MACE-MPA-0 (machine-learned potential) run on LiAgBrI (R3m) finished: elastic tensor component C11 = 27.46 GPa, elastic tensor component C12 = 14.80 GPa, elastic tensor component C13 = 11.89 GPa, elastic tensor component C33 = 34.71 GPa, elastic tensor component C44 = -7.06 GPa
GGA-PBEsol run on BaHfO₂S (P4/mmm) (remark: doubtful) finished: direction-averaged hole mass m_h (harmonic mean) = 1.450 m₀
LDA run on SnGeO2 (Cmc21) finished: calculated direct band gap = 2.078 eV
PET-OMAD-S (machine-learned potential) run on BiSb₃Te₆, sheet finished: ΔH_f = -0.1 eV atom⁻¹
LDA+U run on CoBi₂GeO₆ (R3), ε_biax = -2.25% in the (0001) plane, all other strains zero finished: N(E) within ~0.2 eV of E_F = 0.473 states/eV per atom, spin polarization ratio near the Fermi energy = -100 %, maximum spin magnetic moment on a single atom = 2.581 Bohr magnetons
GGA-PBE run on CsRbH2 (P4/mmm) finished: elastic-constant Debye temperature T_D = 166.3 K
GGA-PBEsol run on Y2ScGaN4 (P2/m) finished: crystallographic density D_x = 5.839 g cm⁻³, mean distance to the closest neighbouring atom = 2.248 Å, lattice parameter along the a axis = 5.681 Å, b = 3.255 Å, c = 5.767 Å, conventional-cell β = 111.7 °
PET-OMat-S (machine-learned potential) run on La₅N₄Sb (C2/m), (010) biaxial strain, ε = -0.5% finished: E(ε) − E(0) = 0.445 meV/atom, mean in-plane stress σ_∥ (positive = tensile) = -0.585 GPa
MACE-MPA-0 (machine-learned potential) run on Nb₂VN₃ (Immm) finished: mean atomic volume = 10 Å³/atom
PET-OMat-S (machine-learned potential) run on ordered Ge₁.₅Si₁.₅N₄ (P-6), +2% uniaxial strain parallel to [0001] finished: mean atomic volume = 12 Å³/atom
MACE-MPA-0 (machine-learned potential) run on Y₂AlCoO₆ (P-6m2) (remark: not the ground state) finished: bulk modulus = 158 GPa
r²SCAN run on Ge₁₁C (Cm) finished: N(E) within ~0.4 eV of E_F = 0.072 states/eV per atom
PET-OMat-S (machine-learned potential) run on Cs₂NaYCl₆ (dicesium sodium yttrium hexachloride) (P4/mmm), ordered P4/mmm structure with 33% unlike-atom pairs finished: energy relative to the Fm-3m ordering = 69.11 meV/atom
MS2 run on ReMoS4, sheet finished: N(E) within ~0.2 eV of E_F = 0.477 states/eV per atom
MACE-MPA-0 (machine-learned potential) run on VCoSi (F-43m) finished: ΔH_f = -0.5 eV atom⁻¹
GGA-PBEsol run on Eu₂PtAu (Fm-3m), (001) biaxial strain, ε = -1.2% finished: mean atomic volume = 23 Å³/atom
GFN1-xTB (tight binding) run on Al₁₂As₉SbP₂ (Pm), (010) biaxial strain, ε = +2.4% finished: E(ε) − E(0) = 9.509 meV/atom, mean in-plane stress σ_∥ (positive = tensile) = 2.849 GPa
GGA-PBEsol run on ordered Zr₀.₂Ti₀.₈N (I4/m), ε_biax = +2% in the (001) plane, all other strains zero finished: N(E) within ~0.2 eV of E_F = 0.440 states/eV per atom, E(ε) − E(0) = 16.48 meV/atom, mean in-plane stress σ_∥ (positive = tensile) = 12.78 GPa
GGA-PBE run on SnGe7 (I-42m) finished: calculated energy gap = 0.0 eV; vs observed: SnGe7 (alloy, Fd-3m): band gap = 0.49 eV (film, 4 K, photoluminescence peak)
vdW-DF-cx run on ordered ReS₁.₅Se₀.₅ (Cm) finished: mean atomic volume = 18 Å³/atom
GGA-PBEsol run on MgCo₆Si₄Ge₂ (P3m1), ε_biax = +2% in the (0001) plane, all other strains zero finished: N(E) within ~0.4 eV of E_F = 0.524 states/eV per atom, E(ε) − E(0) = 12.66 meV/atom, mean in-plane stress σ_∥ (positive = tensile) = 8.164 GPa
GGA-PBEsol run on ordered Ge₀.₂₅Si₀.₇₅ (Cm), -0.75% uniaxial strain parallel to [100] finished: calculated energy gap = 0.4 eV
HSEsol run on ordered In₀.₂Ga₀.₂Al₀.₆As (R3m), ε_biax = +1.5% in the (0001) plane, all other strains zero finished: calculated direct band gap = 0.893 eV
GGA-PBEsol run on gupeiite (triiron silicide) finished: net magnetic moment μ = 1.2 μ_B/atom; vs observed: saturation moment per atom = 1.2 μB (DO3, extrapolated to 0 K)
PBE+D3(BJ) run on ordered Cd₀.₅Mg₀.₅Te (P3m1), (0001) biaxial strain, ε = +1.6% finished: conduction-band effective mass = 0.12 m₀
GGA-PBE run on Cu2O (Pn-3m), +0.75% uniaxial strain along [001] (remark: without LO-TO splitting) finished: ω_max(Γ) = 621 cm-1; vs observed: unstrained Cu2O (cuprite, Pn-3m): highest zone-centre phonon = 605 cm⁻¹ (single crystal, infrared reflectance with Kramers-Kronig transformation)
GGA-PBE run on Pb2ZrHfO6 (P4/mmm), on the lattice of Pb2ZrTiO6 finished: calculated direct band gap = 2.398 eV
LAK run on MgScAlO₄ (R3m), +1.6% uniaxial strain parallel to [11-20] finished: calculated energy gap = 5.2 eV
SevenNet-l3i5 (machine-learned potential) run on ordered GeS₀.₅Se₀.₅ (R-3m), at a pressure of 1 GPa finished: mean atomic volume = 21 Å³/atom
MACE-MPA-0 (machine-learned potential) run on SnMgO2 (P4/nmm) (remark: doubtful: it relaxed to a cell whose proportions differ from the given one's by over 8%) finished: ΔH_f = -1.8 eV atom⁻¹
GGA-PBEsol run on TiV₂NbSe₈ (Cmm2) finished: net magnetic moment μ = 0.2 μ_B/atom
LAK run on wurtzite gallium bismide, at a pressure of 2 GPa finished: mean atomic volume = 33 Å³/atom